{"formula": "monoclinic Zr4CO3", "sg": "P2/m", "xc": "r²SCAN+SOC", "volume [Å³ per atom]": 12}
{"formula": "MgO", "sg": "Fm-3m", "case": "+3.6% biaxial strain in the (110) plane", "xc": "rigid-ion Morse (force field)", "energy relative to the unstrained cell [meV/atom]": 24.50, "mean in-plane stress, positive in tension [GPa]": 10.90}
{"formula": "orthorhombic HfPb2GeO8", "sg": "Cmm2", "xc": "DFT (LDA)", "remark": "doubtful: the gap is so narrow that the bands may be inverted", "hole mass (harmonic mean over directions) [m_e]": 1.746}
{"formula": "trigonal B5Al3P5As3", "sg": "P3m1", "xc": "DFT-PBEsol", "bulk modulus [GPa]": 112}
{"formula": "rhombohedral YLiSTe", "sg": "R-3m", "xc": "HSE12", "electron effective mass [electron masses]": 1.05}
{"formula": "hexagonal TiZr2N3", "sg": "P6_3/mmc", "xc": "PET-OMAD-S (machine-learned potential)", "volume [Å³ per atom]": 13}
{"formula": "rhombohedral CaNi4O8", "sg": "R-3m", "xc": "rev-vdW-DF2", "density of states within about 0.4 eV of the Fermi level [states/eV per atom]": 0.620, "spin polarisation near the Fermi level [%]": 36.75, "largest spin moment on one atom [μB]": 1.141}
{"formula": "hafnium indium carbide MAX phase", "xc": "TPSS", "volume [Å³ per atom]": 18}
{"formula": "W4AlGe", "sg": "I422", "xc": "PET-OMAD-S (machine-learned potential)", "lowest optical phonon at the zone centre (negative if imaginary) [cm⁻¹]": 106.3}
{"formula": "tetragonal CuAl3P2Se2", "sg": "P-4m2", "xc": "DFT (r2SCAN)", "remark": "doubtful", "static dielectric constant": 9}
{"formula": "rhombohedral caesium nitrate", "sg": "R3m", "xc": "HSE12s", "volume [Å³ per atom]": 21, "experimental value": "CsNO3 (P31): volume 18.00 Å³/atom (diffraction)"}
{"formula": "orthorhombic nickel monosilicide", "sg": "Pmmn", "case": "with the lattice vectors of NiAl", "xc": "hybrid DFT (HSE06)", "lowest optical phonon at the zone centre (negative if imaginary) [cm⁻¹]": 131.2}
{"formula": "orthorhombic NbWMoSi6", "sg": "Fmm2", "xc": "DFT (r2SCAN)", "density [g/cm³]": 7.247, "mean distance to the nearest neighbour [Å]": 2.617, "lattice constant a [Å]": 4.568, "lattice constant b [Å]": 7.927, "lattice constant c [Å]": 13.70, "mean distance from the Nb site to its 10 nearest neighbours [Å]": 2.642}
{"formula": "tetragonal YCu4Zn2", "sg": "I4/mmm", "xc": "PET-OMat-S (machine-learned potential)", "elastic constant C44 [GPa]": 26.14, "Poisson's ratio (Hill average)": 0.341, "longitudinal speed of sound in a polycrystal [km/s]": 4.442, "transverse speed of sound in a polycrystal [km/s]": 2.180, "elastic Debye temperature [K]": 296.6}
{"formula": "monoclinic Ca6Se3Te2S", "sg": "C2/m", "xc": "MACE-MPA-0 (machine-learned potential)", "volume [Å³ per atom]": 28}
{"formula": "orthorhombic RhIn2", "sg": "Cmc2_1", "case": "uniaxially strained by -3% along [001]", "xc": "DFT (r2SCAN)", "lowest optical phonon at the zone centre (negative if imaginary) [cm⁻¹]": 30.78}
{"formula": "Ca2ScTaO6", "sg": "I4/m", "xc": "AM05", "remark": "doubtful", "hole mass (harmonic mean over directions) [m_e]": 0.792}
{"formula": "hexagonal WCo5", "sg": "P-62m", "xc": "hybrid DFT (HSE06)", "calculated band gap [eV]": 0.0}
{"formula": "orthorhombic strontium zincate", "sg": "Pnma", "case": "at a pressure of 8 GPa", "xc": "PET-MAD-S 1.6+D3(BJ) (machine-learned potential)", "volume [Å³ per atom]": 12, "experimental value": "SrZnO2 (Pnma) at ambient pressure: volume 13.90 Å³/atom (diffraction)"}
{"formula": "cubic K2YO6I", "sg": "Fm-3m", "xc": "DFT (r2SCAN)", "remark": "without LO-TO splitting", "highest zone-center phonon [cm⁻¹]": 797}
{"formula": "CuGeP2", "sg": "I-42d", "xc": "HSE12", "volume [Å³ per atom]": 19}
{"formula": "rhombohedral VNbMoP3", "sg": "R3", "xc": "DFT-PBEsol", "remark": "without LO-TO splitting", "highest zone-center phonon [cm⁻¹]": 420}
{"formula": "monoclinic K2SnMg2Te4", "sg": "C2/m", "xc": "MS1", "volume [Å³ per atom]": 35}
{"formula": "monoclinic hafnium trisulphide", "sg": "P2_1/m", "case": "uniaxially strained by +2% along [100]", "xc": "HSE06+D3", "remark": "without LO-TO splitting", "highest zone-center phonon [cm⁻¹]": 554, "experimental value": "unstrained HfS3 (monoclinic P2_1/m, P21/m): highest zone-centre phonon 524 cm⁻¹ (single crystal, 300 K, Raman)"}
{"formula": "3R-molybdenum(IV) selenide", "sg": "R3m", "case": "uniaxially strained by -1% along [11-20]", "xc": "HSE06+D3", "lowest optical phonon at the zone centre (negative if imaginary) [cm⁻¹]": 177.8}
{"formula": "trigonal HfMoSe3Te", "sg": "P3m1", "xc": "rVV10", "volume [Å³ per atom]": 24}
{"formula": "AgZnSbO4", "sg": "I-4", "xc": "DFT-PBEsol", "remark": "without LO-TO splitting", "highest zone-center phonon [cm⁻¹]": 709}
{"formula": "monoclinic In2PbCl2Br2", "sg": "C2/m", "xc": "SCAN+rVV10", "formation energy [eV per atom]": -1.0}
{"formula": "monoclinic strontium metatantalate", "sg": "C2/m", "xc": "MACE-MPA-0+D3(BJ) (machine-learned potential)", "volume [Å³ per atom]": 15, "experimental value": "SrTa2O6 (Pnma): volume 13.12 Å³/atom (diffraction)"}
{"formula": "rhombohedral CdMg6S7", "sg": "R3m", "xc": "SevenNet-0 (machine-learned potential)", "elastic constant C44 [GPa]": 18.45, "Poisson's ratio (Hill average)": 0.325, "longitudinal speed of sound in a polycrystal [km/s]": 5.804, "transverse speed of sound in a polycrystal [km/s]": 2.959, "elastic Debye temperature [K]": 344.4}
{"formula": "tetragonal RuAl2", "sg": "I4/mmm", "xc": "DFT-PBEsol", "remark": "without LO-TO splitting", "highest zone-center phonon [cm⁻¹]": 449}
{"formula": "WOF3", "sg": "Cmcm", "case": "+1.6% biaxial strain in the (100) plane", "xc": "HISS+SOC", "calculated band gap [eV]": 0.0}